DFT results

anhydrite (calcium sulfate) / r2SCAN / lattice parameter along the a axis: 6.998 Å / lattice parameter b: 6.209 Å / lattice constant c: 7.009 Å / density: 2.969 g cm⁻³ / mean NN distance: 1.621 Å / minimum distance between any two atoms: 1.475 Å; vs observed: a = 6.97, b = 6.23, c = 6.98 Å (diffraction, on the paper's own axes), density = 2.95 g/cm³ (anhydrite, given as specific gravity)
AuAgTe4 in P2/c, Se substituting for Te (3-fold site), 1 in 16 / PBEsol (remark: doubtful: the reference from which the result counts may be unsound) / lattice parameter along the a axis: 8.799 Å / lattice parameter b: 4.365 Å / lattice constant c: 10.05 Å / relative change in mean atomic volume: 0.551 %
monoclinic Fe2Ni2Tl2Te3S in C2, no. 5 / PBEsol (remark: not the ground state) / computed band gap E_g: 0.00 eV
hexagonal indium monotelluride (InTe) in P-6m2, no. 187, two-dimensional crystal, thickness of 3 layers / PBE+D3(BJ) / cleavage energy E_cl: 0.31 J m-2
SnSiGeN4 in P21/m / WC (remark: doubtful: it includes the strain energy of another functional's geometry) / formation energy: -0.29 eV per atom
rock salt tin monophosphide(001) slab, 22.4 Å thick layer / revPBE / density of electronic states g(E) within roughly 0.2 eV on either side of the Fermi level: 0.405 states/eV per atom
stishovite (SiO2) in P42/mnm, (001) surface, 8.0 Å film / PBE / ionization energy: 6.71 eV; vs observed: SiO2 (amorphous): ionisation energy = 9.4 eV
tetragonal Sr2FeO3Cl in P4/nmm, no. 129 / r2SCAN (remark: not the ground state; doubtful) / density of electronic states g(E) within roughly 0.4 eV on either side of the Fermi level: 0.109 states/eV per atom / spin polarization near E_F: -41.58 %